Calculated properties

Sc6AlN7 (C2/m); DFT (PBE) (remark: doubtful: the gap is so narrow that the bands may be crossed or inverted); calculated band gap 0.09 eV
1T-HfSe$_{2}$ (P$\bar{3}$m1, no. 164), -1.5% biaxial strain in the (0001) plane; rev-vdW-DF2; calculated band gap 0.25 eV [measured: unstrained HfSe2 (1T octahedral layered, P-3m1): band gap 1.13 eV]
Pb$_{2}$CuHgO$_{4}$ (P4/mmm, no. 123); DFT (PBE); calculated band gap 0.00 eV
Zr8CN7 (C2/m); optB88-vdW; calculated band gap 0.00 eV
Hf$_{3}$Zr$_{2}$S$_{3}$Se$_{7}$ (P3m1, no. 156); r²SCAN+D3(BJ); calculated band gap 0.55 eV
GdTaO4 (P2/c), +4.5% biaxial strain in the (100) plane, other dimensions held; DFT (PBEsol); calculated band gap 3.12 eV
CdAl (R-3m); PW91; calculated band gap 0.00 eV
ScInGa2O6 (R3); DFT-LDA; calculated band gap 3.00 eV